Simulation summary

CoNiPt6Si8 (Cm, monoclinic) | PBEsol | atomic volume 14.1 Å3/atom
GeNi2O4 (Fd-3m, cubic) | PBE | atomic volume 10.3 Å3/atom
Bi2Sb6SeSTe10 (Pm, monoclinic) | PBE+D3(BJ) | atomic volume 30.8 Å3/atom
B2 CsBr | TPSS | atomic volume 42.1 Å3/atom
BaSrCl4 (P4/mmm) | PBEsol | atomic volume 29.5 Å3/atom
cristobalite-type BAsO4 (I-4) | r2SCAN | atomic volume 11.4 Å3/atom [measured: volume 11.26 Å³/atom (diffraction)]
Ge3SnSi2N8 (P1, triclinic) | LDA | atomic volume 11.2 Å3/atom
ordered Si0.5Ge0.5 (R3m, rhombohedral) | PET-OMat-S (machine-learned potential) | atomic volume 21.9 Å3/atom
Sn2SiGe3 (Imm2, orthorhombic) | PBEsol | atomic volume 26.1 Å3/atom
β-quartz GeO2 | PBEsol | atomic volume 16.4 Å3/atom [measured: GeO2 (P42/mnm): volume 9.20 Å³/atom (diffraction)]
AlIn2GaP4 (P-42m, tetragonal) | LDA | atomic volume 22.2 Å3/atom
AgAuCu3Al5 (Cm, monoclinic) | SevenNet-0 (machine-learned potential) | atomic volume 15.5 Å3/atom
CaTiO3 (R-3, rhombohedral) | MACE-MPA-0+D3(BJ) (machine-learned potential) | atomic volume 12.1 Å3/atom [measured: CaTiO3 (Pnma): volume 11.17 Å³/atom (diffraction)]
CoNiCuAl3 (Amm2) | SevenNet-l3i5 (machine-learned potential) | atomic volume 12.3 Å3/atom
PbCdSnTe2Se (Cm, monoclinic) | PET-OMat-S (machine-learned potential) | atomic volume 31.2 Å3/atom
corundum-type In2O3 (R-3c, rhombohedral) | LDA | atomic volume 12.4 Å3/atom [measured: volume 12.61 Å³/atom (diffraction)]
HfTiNbN3 (I4mm, tetragonal) | MACE-MPA-0 (machine-learned potential) | atomic volume 10.9 Å3/atom
HfTiV2O8 (Cm, monoclinic) | PBEsol | atomic volume 11.8 Å3/atom
CsAg2I3 (Cmcm) | PET-OMAD-S (machine-learned potential) | atomic volume 38.8 Å3/atom [measured: CsAg2I3 (Pnma): volume 39.52 Å³/atom (diffraction)]
AuCdSb (F-43m) | PBE | atomic volume 24.8 Å3/atom
NbV5Sn2 (P-4m2, tetragonal) | AM05 | atomic volume 15.4 Å3/atom
Ti2Fe4SnC (P4/mmm) | LDA | atomic volume 11.1 Å3/atom
GaVC2 (R3m, rhombohedral) | PET-OMat-S (machine-learned potential) | atomic volume 12.3 Å3/atom
AgP2SbSe6 (C2) | PBE+D3(BJ) | atomic volume 25.0 Å3/atom